DFT results

| compound | space group | system | theory | remark | net magnetic moment μ [μ_B/atom] | observed |
|---|---|---|---|---|---|---|
| Ca1 Cr2 S4 | P2/m, #10 | spins up-up-down | PBEsol | - | 0.3 | - |
| SiMnSe4 | C2/m | on the lattice of TiMnSe4 | r2SCAN+rVV10 | - | 0.5 | - |
| Ag2 As1 Mn2 S6 | C2, #5 | - | r2SCAN | doubtful: the cells may differ in a second way, such as a distortion that only some of them made, so their differences needn't come from the stated change | 0.6 | - |
| O2 Pu2 S1 | P-3m1, #164 | - | optPBE-vdW | - | 2.0 | - |
| Al1 Fe1 Sn1 | I4mm, #107 | on the lattice of FeGaAl | PBEsol | - | 0.3 | - |
| EuSe2 | P4/nmm | on the lattice of LaSe2 | r2SCAN | - | 2.1 | unstrained EuSe2 (tetragonal, I4/mcm): saturation moment per atom = 2.333 μB (single crystal, in a saturating field, 2 K, isothermal magnetisation) |
| Ca1 Fe3 O4 | Pm-3m, #221 | spins parallel | PBEsol | - | 1.5 | - |
| Fe5 Sn1 | P-3m1, #164 | -4.5% biaxial strain in the (0001) plane | PBEsol+SOC | - | 1.8 | - |